Computed values

Compound & Symmetry & Case & Method & Remark & Result & measured \\
\hline
orthorhombic Mg2Cu & Fddd, orthorhombic & -2% uniaxial strain along [010] & EAM (force field) & doubtful: it relaxed to a cell whose proportions differ from the given one's by over 8% & mean atomic volume 19.5 Å³ per atom & unstrained Mg2Cu (Fddd): volume = 18.22 Å³/atom (diffraction) \\
ZnS & P6422 & - & PBE & - & energy relative to zinc blende 187.1 meV per atom & - \\
monoclinic SnGe2Se3 & Cm, monoclinic & - & PBE & - & mean atomic volume 25.4 Å³ per atom & - \\
cubic WO3 & Pm-3m, cubic & -0.8% biaxial strain in the (111) plane & PBEsol & - & theoretical electronic band gap 0.59 eV & WO3 (P21/c): band gap = 2.6 eV (n-type) \\
trigonal KAlTe2 & P3m1, trigonal & on the lattice of AgAlTe2 & BLYP & - & theoretical electronic band gap 0.00 eV & - \\
rhombohedral Mn2NiPdSb2 & R3m, rhombohedral & - & RPBE & - & density of electronic states g(E) within roughly 0.2 eV on either side of the Fermi level 0.265 states/eV per atom; spin polarisation near the Fermi level 76.16 %; highest spin moment of any atom 3.804 μ_B & - \\
ZrFe6Ga6 & Immm & - & LDA & - & density 8.450 g/cc; average nearest-neighbour interatomic distance 2.471 Å; cell length a 4.872 Å; b-axis length 8.139 Å; unit cell dimension c 8.372 Å; mean distance d_avg of the 20 nearest atoms from the Zr site 3.021 Å & - \\
Sc3InN4 & R-3m & - & LDA & doubtful: it includes the strain energy of another functional's geometry & formation energy per atom -1.73 eV atom⁻¹ & - \\
monoclinic ordered Al0.625Ga0.375 & C2/m, monoclinic & - & PBEsol & - & formation energy per atom 0.02 eV atom⁻¹ & - \\
rhombohedral SrCN2 & R-3m, rhombohedral & on the lattice of CaCN2 & PBE & - & orientationally averaged effective hole mass (harmonic average) 0.766 mₑ & - \\
monoclinic VPtSe4 & P2/m, monoclinic & - & LAK & - & net magnetization 0.22 μB/atom & - \\
cubic AlN & F-43m, cubic & - & PET-OMat-S (machine-learned potential) & - & G_VRH 125.3 GPa; Hill-averaged Young's modulus 308.1 GPa; E − E_WZ 21.63 meV per atom; Voigt-Reuss-Hill Poisson ratio ν_VRH 0.230; empirical-model Hv 18.92 GPa; longitudinal sound velocity v_l (polycrystalline) 10.57 km s⁻¹ & AlN (P63mc): shear modulus = 131 GPa (ceramic, average over several tests, plate impact tests), Young's modulus = 320 GPa (ceramic), Poisson's ratio = 0.26, Knoop hardness = 1200 kgf/mm² (ceramic, 100 g load), longitudinal speed of sound = 10.4 km/s \\